- Zn2SSe (P3m1, No. 156), (0001) in-plane biaxial strain of +2.25%: HSE06@PBE computed electronic band gap 2.50 eV
- zinc-blende cadmium sulfide (F-43m, No. 216), -2% uniaxial strain parallel to [001]: PBEsol mass density 4.851 g cm⁻³, average distance from each atom to its closest neighbor 2.523 angstrom, shortest Cd nearest-neighbour distance 2.523 angstrom, maximum distance from Cd to its first-shell neighbors 2.523 angstrom, mean transverse normal strain 0.856 %; vs measured: unstrained CdS (cubic, F-43m): density 4.82 g/cm³
- antiferrodistortive strontium titanate: HSE06 computed Eg (direct) 3.437 eV; vs measured: band gap 3.26 eV (perovskite, single crystal, 3 K, optical absorption)
- W3Ag2 (Fmmm, No. 69): PBEsol maximum distance from Ag to its first-shell neighbors 3.234 angstrom
- Ga4AlBP6 (Cm): PBEsol mean radius of the first coordination shell around the phosphorus site 2.283 angstrom
- SnGe2Si2 (Cm, No. 8): PBEsol V/N 23.7 Å3/atom
- Mg4GeBr4 (P-43m): PBEsol V/N 29.1 Å3/atom
- Ta2MoWSi8 (C222, No. 21): PBE electronic DOS in a window of about ±0.4 eV centered on the Fermi energy 0.372 states/eV per atom
- GeSSe, sheet, +1.5% biaxial strain in its plane: PBE average distance from each atom to its closest neighbor 2.511 angstrom, vertical distance between the top and bottom atoms 2.882 angstrom, shortest Ge nearest-neighbour distance 2.483 angstrom, maximum distance from Ge to its first-shell neighbors 2.565 angstrom
- tin diselenide, 2D sheet: LDA E_vac − E_CBM 5.47 eV
- Ti4Al2CP (P-3m1, No. 164): MACE-MPA-0 (machine-learned potential) formation energy per atom -0.68 eV atom⁻¹
- rhombohedral LaAlO3 (R-3c), +1% uniaxial strain along [0001]: PBEsol cell parameter a 5.342 angstrom, lattice parameter c 13.18 angstrom, mass density 6.543 g cm⁻³, average distance from each atom to its closest neighbor 2.018 angstrom, shortest La nearest-neighbour distance 2.480 angstrom, maximum distance from La to its first-shell neighbors 2.862 angstrom; vs measured: unstrained LaAlO3 (pseudocubic, R-3c): a = 3.792 Å (298 K, pseudocubic cell); unstrained LaAlO3 (rhombohedral perovskite, R-3c): density 6.51 g/cm³
- Cd3S2Se (P3m1, No. 156), (0001) in-plane biaxial strain of -1.5%: PBE computed Eg (direct) 0.600 eV
- Re3P2S3 (P-62m, No. 189): PBE electronic DOS in a window of about ±0.2 eV centered on the Fermi energy 0.760 states/eV per atom
- Ni9Zn7Sb8 (Fm-3m, No. 225): PBE V/N 16.8 Å3/atom
- fcc titanium, (110) in-plane biaxial strain of +3%: PBEsol electronic DOS in a window of about ±0.2 eV centered on the Fermi energy 1.716 states/eV per atom, Fermi-surface average of vF 3.391 10⁵ m/s, ΔE vs. the undeformed cell 14.65 meV/atom, mean in-plane stress (negative in compression) 5.241 GPa
- BCT-zinc oxide, under uniaxial strain of +2% in the [001] direction, other dimensions fixed: PBEsol computed electronic band gap 0.66 eV; vs measured: unstrained ZnO (wurtzite, P63mc): band gap 3.2 eV
- MgCuClBr3, sheet: PBEsol formation energy per atom -1.06 eV atom⁻¹
- Ba2CeMoS6 (P4/mmm, No. 123): PBEsol V/N 25.1 Å3/atom
- Fe2CO (R-3m, No. 166), ferromagnetic order: LDA V/N 8.2 Å3/atom
- 3R-molybdenum disulfide (R3m, No. 160), +3.6% uniaxial strain parallel to [11-20]: PBE+D3(BJ) cell parameter a 3.159 angstrom, lattice parameter c 17.82 angstrom, mass density 5.066 g cm⁻³, average distance from each atom to its closest neighbor 2.388 angstrom, shortest S nearest-neighbour distance 2.388 angstrom, maximum distance from S to its first-shell neighbors 2.419 angstrom; vs measured: unstrained MoS2 (3R, R3m): a = 3.164 Å, density 5.0098 g/cm³ (single crystal)
- Mg2CdPI2Cl (P4/mmm, No. 123), +2% uniaxial strain parallel to [001]: PET-OMAD-S (machine-learned potential) V/N 26.0 Å3/atom
- NbMoS4, 2D sheet: PBE WF 6.08 eV
- FePtNi6 (Pmm2, No. 25): PET-OMat-S (machine-learned potential) wavenumber of the lowest-lying optical phonon at the Brillouin zone centre (negative if imaginary) 116.5 cm⁻¹